Simulation summary

compound	symmetry	case	measured	theory	remark	total magnetic moment per atom [μB per atom]
Mg4VN4	P-43m, #215	-2.4% equibiaxial strain in (001)	-	PBE	-	0.11
Ru2Co4InAl	R-3m, #166	-	-	LDA	-	0.96
LiRh3Co2O8	R3m, #160	-	-	r2SCAN	-	0.28
CoNi2Cu2	I4/mmm, #139	-	-	PBE	-	0.53
MoVN2	P4/mmm	on the lattice of NbVN2	-	PBEsol	-	0.07
Mn2FeNi3	Pmmm, #47	applied [010]–[100] shear of +6.75%	-	LAK	-	2.09
α-iron	-	-	saturation moment per atom = 2.2 μB (bcc, 0 K)	LDA	-	2.05
manganese dioxide (MnO2)	P4_2nm, #102	-	-	PBEsol	-	0.00
Co3Cu4Ga	P3m1, #156	-	-	revPBE	-	0.59
K3CoF6	Fm-3m	-	-	PBEsol	-	0.40
cerium hexaboride (CeB6)	Pm-3m, #221	-	-	revPBE+U	-	0.11
Y2CoO4	Cmce, #64	-	-	r2SCAN	-	0.00
Co	Fm-3m	-	net moment = 1.75 μB/atom (extrapolated to 0 K, by extrapolation from cubic alloys)	PBEsol	-	1.64
CoCuTe3	C2/m, #12	+2% biaxial strain parallel to (001), zero out-of-plane strain	-	rev-vdW-DF2	-	0.13
Pt4VSi3	Pm	-	-	WC	doubtful: it relaxed to a cell whose proportions differ from the given one's by over 8%	0.21
Cs2CuV3F12	C2/m, #12	-	-	r2SCAN	-	0.11